Task: estimate the PBEsol result for Li3Ni3AgO8 (space group R-3m, no. 166) (+3% equibiaxial strain in (0001)).
Answer: cell volume per atom 9.6 Å³ per atom

Q: What does PBE give for nickel titanium (space group P4/mmm, no. 123)?
A: The cell volume per atom is 13.7 Å³ per atom.
Measurements on TiNi (P21/m) find a volume of 13.70 Å³/atom (diffraction).

Q: What does PET-OMAD-S (machine-learned potential) give for CdZn5O6 (space group Cm) (+2.4% biaxial strain in the (100) plane)?
A: The cell volume per atom is 12.7 Å³ per atom.

Q: What does r2SCAN give for Ca2LaCP (space group P4mm) (-0.75% biaxial strain in the (001) plane)?
A: The cell volume per atom is 25.4 Å³ per atom.

Q: What does GFN1-xTB (tight binding) give for TaSi4C2Ge3 (space group R3m, no. 160)?
A: The cell volume per atom is 15.7 Å³ per atom.

Task: estimate the PBE result for Ag6STeI2 (space group C2, no. 5) (-0.75% [001] uniaxial strain).
Answer: cell volume per atom 26.9 Å³ per atom

Q: What does rSCAN give for YInN2 (space group P4/mmm, no. 123)?
A: The cell volume per atom is 13.7 Å³ per atom.

Task: estimate the PBE+D3(BJ) result for MoWP2I2 (space group P-6m2, no. 187).
Answer: cell volume per atom 19.9 Å³ per atom

Task: estimate the PBEsol result for Cu2GaAl2 (space group P3m1, no. 156) (under 8 GPa pressure).
Answer: cell volume per atom 13.6 Å³ per atom

Q: What does PBE give for NaCl-type indium monotelluride (+0.5% equibiaxial strain in (001))?
A: The cell volume per atom is 31.2 Å³ per atom.
As measured, unstrained InTe (Fm-3m) has a volume of 29.22 Å³/atom (diffraction).

Q: What does PBEsol give for Ga2In3AlN6 (space group Amm2, no. 38)?
A: The cell volume per atom is 10.9 Å³ per atom.

Q: What does PBEsol give for CeScSi-type GdTiGe (-3% equibiaxial strain in (001))?
A: The cell volume per atom is 19.9 Å³ per atom.
Experimentally, unstrained GdTiGe (I4/mmm) has a volume of 21.33 Å³/atom (diffraction).

Q: What does PBEsol give for cesium hexachloropalladate(IV) (space group Fm-3m, no. 225)?
A: The cell volume per atom is 29.2 Å³ per atom.

Q: What does PBEsol give for YScAlN3 (space group Amm2, no. 38) (under 12 GPa pressure)?
A: The cell volume per atom is 11.0 Å³ per atom.

Q: What does PW91 give for SrHgPCl (space group Pmm2, no. 25)?
A: The cell volume per atom is 27.4 Å³ per atom.

Task: estimate the PBEsol result for La2FeTiS6 (space group Fm-3m, no. 225) (under 3 GPa pressure).
Answer: cell volume per atom 18.2 Å³ per atom

Q: What does PBEsol give for CdZnSe2 (space group P63mc, no. 186)?
A: The cell volume per atom is 25.2 Å³ per atom.

Q: What does MEAM (force field) give for β-PtAl (-1.5% equibiaxial strain in (001))?
A: The cell volume per atom is 13.9 Å³ per atom.

Task: estimate the PET-MAD-S 1.6 (machine-learned potential) result for TiMo (space group Cmmm).
Answer: cell volume per atom 16.0 Å³ per atom

Task: estimate the SevenNet-l3i5 (machine-learned potential) result for cubic KBH4 (space group F-43m) (+2% uniaxial strain along [110]).
Answer: cell volume per atom 12.7 Å³ per atom
As measured, unstrained KBH4 (P42/nmc) has a volume of 12.01 Å³/atom (diffraction).

Q: What does PET-MAD-S 1.6+D3(BJ) (machine-learned potential) give for rutile stannic oxide?
A: The cell volume per atom is 12.0 Å³ per atom.
Experiment gives it a volume of 11.92 Å³/atom (diffraction).

Q: What does PET-OMAD-S (machine-learned potential) give for gallium(III) phosphide (space group P-6m2, no. 187)?
A: The cell volume per atom is 17.1 Å³ per atom.
When GaP (F-43m) is measured, the volume is 20.24 Å³/atom (diffraction).

Q: What does PBE+D3(BJ) give for silicon diselenide (space group Ibam, no. 72)?
A: The cell volume per atom is 27.0 Å³ per atom.
In experiments on it, the volume is 28.25 Å³/atom (diffraction).

Task: estimate the PET-OMAD-S (machine-learned potential) result for wurtzite cadmium telluride.
Answer: cell volume per atom 34.3 Å³ per atom
When CdTe (F-43m) is measured, the volume is 34.01 Å³/atom (diffraction).

Task: estimate the PET-OMat-S+D3(BJ) (machine-learned potential) result for AgLiTa2O6 (space group Cmmm, no. 65) (under 3 GPa pressure).
Answer: cell volume per atom 11.7 Å³ per atom

Task: estimate the vdW-DF-C09 result for AlGaMgO4 (space group R3m, no. 160) (under 9 GPa pressure).
Answer: cell volume per atom 10.0 Å³ per atom

Q: What does PET-OMat-S+D3(BJ) (machine-learned potential) give for chalcopyrite copper gallium selenide (space group I-42d, no. 122)?
A: The cell volume per atom is 21.7 Å³ per atom.
In the lab, it shows a volume of 21.76 Å³/atom (293 K, diffraction).

Task: estimate the PBE result for lithium bismuthate (space group C2/c, no. 15).
Answer: cell volume per atom 14.2 Å³ per atom

Task: estimate the SevenNet-0 (machine-learned potential) result for palladium chloride (space group Pnnm, no. 58) (remark: doubtful: it relaxed to a cell whose proportions differ from the given one's by over 8%).
Answer: cell volume per atom 34.0 Å³ per atom
Experiment gives PdCl2 (Pnnm) a volume of 23.33 Å³/atom (diffraction).

Task: estimate the PBE result for In2Al5As5Sb2 (space group R3m, no. 160) (-2% equibiaxial strain in (0001)).
Answer: cell volume per atom 26.2 Å³ per atom

Task: estimate the rev-vdW-DF2 result for WMo3Te8 (space group P-6m2, no. 187) (-1.2% equibiaxial strain in (0001)).
Answer: cell volume per atom 24.9 Å³ per atom

Task: estimate the AM05 result for AgPbAs (space group P42/mmc, no. 131) (under 3 GPa pressure).
Answer: cell volume per atom 25.9 Å³ per atom